Computed values

At the DFT-PBE level, GaNaK2P2 in Ibam, orthorhombic (under uniaxial strain of +1.5% in the [010] direction) shows an energy relative to the unstrained cell of 0.454 meV/atom and a uniaxial stress, positive in tension of 0.430 GPa.
At the DFT-PBEsol level, Mo7Ti in P2/m, monoclinic shows a volume of 15.3 Å³/atom.
According to DFT-PBE, HfO2 in P4_2/nmc, tetragonal has a volume of 11.3 Å³/atom. Measurements on HfO2 (P21/c) find a volume of 11.53 Å³/atom (diffraction).
According to DFT-PBE, W in Im-3m, cubic has a bulk modulus of 308 GPa. In the lab, W (Im-3m) shows a bulk modulus of 323.2 GPa (298 K, isothermal).
At the AM05 level, Cd2Ca in I4/mmm, tetragonal shows a formation energy of -0.26 eV/atom.
At the SevenNet-l3i5 (machine-learned potential) level, Ni6AlGe in P4/mmm (+3.6% shear strain between [001] and [110]) shows an energy relative to the unstrained cell of 4.653 meV/atom and a shear stress of 3.665 GPa.
According to PET-MAD-S 1.6 (machine-learned potential), monoclinic Ga2Se3 (biaxially strained by -1.5% in the (100) plane, cell otherwise fixed) has an energy relative to the unstrained cell of 3.310 meV/atom and a mean in-plane stress, positive in tension of -1.463 GPa.
At the DFT (r2SCAN) level, NiMnTe2 in P-3m1, trigonal (remark: doubtful) shows a magnetic moment of 0.79 μB/atom.